Crystal & Symmetry & Case & Functional & Remark & Result & experiment \\
\hline
CeAgSn & P63mc & - & PBE+D3 & doubtful: it includes the strain energy of another functional's geometry & ΔH$_{f}$ -0.51 eV atom⁻¹ & - \\
ordered NiGe$_{0.5}$Si$_{0.5}$ & Pmn2$_{1}$ & - & PET-OMat-S (machine-learned potential) & - & atomic volume 12.9 Å³/atom & - \\
AlGa$_{5}$InSb$_{7}$ & R3m & (10-10)-plane biaxial strain: +1.6% & PET-MAD-S 1.6 (machine-learned potential) & - & strain energy per atom 4.483 meV atom⁻¹; average in-plane stress (tensile positive) 1.473 GPa & - \\
tin carbide & P3m1 & - & PET-OMat-S (machine-learned potential) & - & lowest q = 0 optical phonon frequency ν$_{opt}$ (minus sign if imaginary) 67.39 1/cm & - \\
ordered In$_{0.5}$Ga$_{0.5}$Sb & P3m1 & uniaxially strained by +1.5% along [1-100] & PET-OMAD-S (machine-learned potential) & - & atomic volume 31.7 Å³/atom & - \\
Ni6GaBi & Pmm2 & +3% biaxial strain in the (010) plane & PBE & - & atomic volume 13.2 Å³/atom & - \\
NbSSe & - & ultrathin sheet & PBE & doubtful & vacuum work function 5.86 eV & - \\
Ir$_{2}$NiPdSi$_{4}$ & Pm & strained +3% in shear between [100] and [010] & PBE & - & mean nearest-neighbour distance 2.385 Å; shortest center-to-vertex distance in the Si coordination polyhedron 2.354 Å; largest Si–ligand distance in the first coordination shell 2.882 Å & - \\
BrINi & R3m & (0001)-plane biaxial strain: +3% & rev-vdW-DF2 & - & atomic volume 26.5 Å³/atom & - \\
MgOSrTe & Cmcm & - & revPBE+D3(BJ) & - & harmonic mean of the directional hole effective masses 0.531 m0 & - \\
O$_{8}$Si$_{3}$Ti & C2 & - & LDA & - & ΔH$_{f}$ -3.15 eV atom⁻¹ & - \\
copper chromium disulfide & R3m & (0001)-plane biaxial strain: +2% & PBEsol & - & a 3.532 Å; unit cell dimension c 17.88 Å; D$_{calc}$ 4.635 g/cm³; mean nearest-neighbour distance 2.268 Å; shortest center-to-vertex distance in the S coordination polyhedron 2.180 Å; largest S–ligand distance in the first coordination shell 2.484 Å & unstrained CuCrS2 (rhombohedral, R3m): a = 3.483, c = 18.72 Å \\
Al$_{4}$W & Cm & - & PBE & - & shortest center-to-vertex distance in the W coordination polyhedron 2.556 Å; largest W–ligand distance in the first coordination shell 2.846 Å & - \\
ordered CuIn$_{0.5}$Al$_{0.5}$O$_{2}$ & P-3m1 & - & SevenNet-l3i5+D3(BJ) (machine-learned potential) & - & bulk modulus K 151 GPa & - \\
Bi$_{2}$GaO$_{6}$Sc & R-3 & (0001)-plane biaxial strain: -1% & PBEsol & doubtful & harmonic mean of the directional hole effective masses 1.611 m0 & - \\
NiRu$_{3}$ & Immm & pressure: 3 GPa & vdW-DF-cx & - & density of states within about 0.2 eV of the Fermi energy 1.134 states/eV per atom; average electron speed at the Fermi level 3.426 10⁵ m/s & - \\
t-hafnia & - & uniaxially strained by +2% along [001] & revTPSS & - & atomic volume 11.2 Å³/atom & unstrained HfO2 (P21/c): volume 11.53 Å³/atom (diffraction) \\
HfNbS$_{6}$Zr & P3m1 & (0001)-plane biaxial strain: +2.4% & r2SCAN & - & density of states within about 0.2 eV of the Fermi energy 0.302 states/eV per atom & - \\
FeNaNb$_{2}$O$_{6}$ & P4/mmm & - & MACE-MPA-0 (machine-learned potential) & - & lowest q = 0 optical phonon frequency ν$_{opt}$ (minus sign if imaginary) -168.6 1/cm & - \\
Ag$_{2}$CuSb & P3m1 & pressure: 2.5 GPa & r2SCAN & - & a 3.071 Å; unit cell dimension c 8.878 Å; D$_{calc}$ 9.184 g/cm³; mean nearest-neighbour distance 2.714 Å; mean distance between the antimony site and the 12 closest atoms 3.010 Å & - \\
nickel arsenide & P6$_{3}$/mmc & initialized in the wurtzite phase & PBEsol & - & ΔH$_{f}$ -0.02 eV atom⁻¹ & formation enthalpy -72 kJ/mol (hexagonal, 298 K) \\
B$_{2}$CoFe$_{2}$Ni & Fmm2 & (001)-plane biaxial strain: +2.25% & SCAN & - & net magnetization 1.02 μB per atom & - \\
MnCoPt3Ni3 & P-4m2 & -2.25% biaxial strain in the (001) plane & PBEsol & - & density of states within about 0.2 eV of the Fermi energy 1.333 states/eV per atom; maximum site-projected spin moment 2.975 μ_B & - \\
CdO$_{2}$Sn & P4mm & - & PBE+D3(BJ) & - & D$_{calc}$ 6.412 g/cm³; mean nearest-neighbour distance 2.217 Å; a 3.960 Å; unit cell dimension c 4.345 Å; mean distance between the cadmium site and the 4 closest atoms 2.231 Å & - \\